Simulation summary

crystal; symmetry; case; method; result; experimental value
PdAuSn6; R-3; -; hybrid DFT (HSE06); volume 24.7 Å³/atom; -
monoclinic zinc pyrovanadate (Zn2V2O7); C2/c; -; PBE+U; "lattice constant a 7.713 Å; lattice constant b 8.398 Å; lattice constant c 10.28 Å; β of the conventional cell 111.5 °"; a = 7.428, b = 8.329, c = 10.089 Å (alpha, monoclinic, 300 K, powder XRD, on the paper's own axes)
trigonal ordered TaReS0.5Te3.5; P3m1; using the V2Re2STe7 cell parameters; hybrid DFT (HSE06); calculated band gap 0.00 eV; -
monoclinic Ba2MnP2O8; C2/m; -0.8% isotropic strain within the (001) plane; HISS; volume 16.2 Å³/atom; unstrained Ba2MnP2O8 (P21/c): volume = 14.89 Å³/atom (diffraction)
SnTiS2Se2; -; sheet; DFT (LDA); work function 6.03 eV; -
Al2Ga3N3As2; C2; +3% biaxial strain in the (001) plane; GLLB-SC; calculated smallest direct gap 1.795 eV; -
tetragonal Hf5Zn4Al; P4/mmm; -; OFR2; density of states within about 0.2 eV of the Fermi level 0.422 states/eV per atom; -
cubic MgMnRhPt; F-43m; -; HSEsol; "density of states within about 0.2 eV of the Fermi level 0.223 states/eV per atom; spin polarisation near the Fermi level -22.84 %; shear modulus (Hill average) 81.41 GPa; Young's modulus (Hill average) 208.6 GPa; elastic constant C11 236.4 GPa; elastic constant C12 120.2 GPa"; -
monoclinic Mg2Au3Ag4; C2/m; P = 10 GPa; WC; density of states within about 0.2 eV of the Fermi level 0.233 states/eV per atom; -
orthorhombic Pt3Fe2Co; Pmm2; -; DFT-PBEsol; "density 15.77 g/cm³; mean distance to the nearest neighbour 2.534 Å; lattice constant a 2.672 Å; lattice constant b 4.123 Å; lattice constant c 7.222 Å; mean distance from the Pt site to its first shell of neighbours 2.765 Å"; -
trigonal ordered Si0.5Ge0.125Sn0.375; P3m1; -; DFT-PBEsol; volume 25.5 Å³/atom; -
CoNi3Se4; P-43m; -1.5% biaxial strain in the (110) plane; MACE-MPA-0 (machine-learned potential); volume 18.5 Å³/atom; -